DFT (PBEsol) predicts that LiSbF6(10-10) (R-3) (4.5 Å slab) has a valence band maximum below the vacuum level of 7.8 eV. AM05 gives ScSeS(100) (P-1) (11.2 Å slab) a valence band maximum below the vacuum level of 4.4 eV. r²SCAN+rVV10 gives a sheet of SrInBF6 (P1) (2 layers) (remark: doubtful) a valence band maximum below the vacuum level of 7.0 eV. r2SCAN meta-GGA predicts that CsKNaP(10-10) (P-3m1) (9.0 Å slab) has a valence band maximum below the vacuum level of 1.8 eV. r2SCAN meta-GGA predicts that Cs2In2As2O(010) (C2/m) (10.8 Å slab) has a valence band maximum below the vacuum level of 3.9 eV. HSE06 hybrid DFT predicts that SnS(100) (I4/m) (11.1 Å slab) has a valence band maximum below the vacuum level of 5.5 eV. Measurements on SnS (Pnma) find an ionisation energy of 4.71 eV (single crystal, (100) face, XPS valence band edge and secondary electron cutoff). DFT-LDA predicts that a sheet of Mo2STe3 (Pmn21) (1 layer) (remark: doubtful) has a valence band maximum below the vacuum level of 4.9 eV. HSE06 hybrid DFT predicts that GdCuO2(11-20) (R-3m) (3.6 Å slab) has a valence band maximum below the vacuum level of 5.3 eV. DFT (PBEsol) predicts that ordered Cd0.5Hg0.5S(110) (I-42d) (4.1 Å slab) has a valence band maximum below the vacuum level of 5.7 eV. r²SCAN+D4 predicts that MgCd2SSe2(100) (Cmc21) (6.3 Å slab) has a valence band maximum below the vacuum level of 6.4 eV. HSE06 hybrid DFT predicts that the (010) surface of Pb2FeBiO6 (C2/m) (5.7 Å film) (remark: not the ground state) has a valence band maximum below the vacuum level of 6.4 eV. vdW-DF2 predicts that La2ReO5(100) (I4/m) (8.9 Å slab) has a valence band maximum below the vacuum level of 3.0 eV. DFT-LDA gives a (001) film of NaP (about 10 Å thick) a valence band maximum below the vacuum level of 2.9 eV. SCAN+rVV10 predicts that a (110)-oriented film of CaYIr (~7 Å thick) has a valence band maximum below the vacuum level of 3.2 eV. DFT-LDA gives Te substituting for S (next to 1 Sb) in a sheet of SbS2 (1 in 20) (remark: doubtful: the cells may differ in a second way, such as a distortion that only some of them made, so their differences needn't come from the stated change) a valence band maximum below the vacuum level of 5.1 eV. r2SCAN meta-GGA gives the (001) surface of NaInSi2O6 (C2/c) (10.3 Å film) a valence band maximum below the vacuum level of 6.0 eV. HSE12 gives an atomically thin sheet of ordered In0.75Ga0.25Te0.125Se0.875 (Cm) (1 monolayer) (remark: doubtful) a valence band maximum below the vacuum level of 6.4 eV. DFT (PBEsol) gives Cs5AuAs2(11-20) (R-3m) (6.1 Å slab) a valence band maximum below the vacuum level of 1.4 eV. HSE06 hybrid DFT gives K2HgCl4(001) (C2/m) (20.6 Å slab) a valence band maximum below the vacuum level of 6.7 eV. r²SCAN+D3(BJ) predicts that Cs2MoOBr5(100) (I4mm) (3.7 Å slab) has a valence band maximum below the vacuum level of 5.8 eV. BLYP predicts that YGaF6(001) (Fm-3m) (8.1 Å slab) has a valence band maximum below the vacuum level of 8.6 eV. DFT-LDA gives YNiO3(001) (Pnma) (5.1 Å slab) a valence band maximum below the vacuum level of 5.8 eV. DFT (PBEsol) gives B2NP(100) (Pmn21) (7.2 Å slab) a valence band maximum below the vacuum level of 5.7 eV. N12 gives Y2ScAlO6(11-20) (R-3) (5.5 Å slab) a valence band maximum below the vacuum level of 5.8 eV.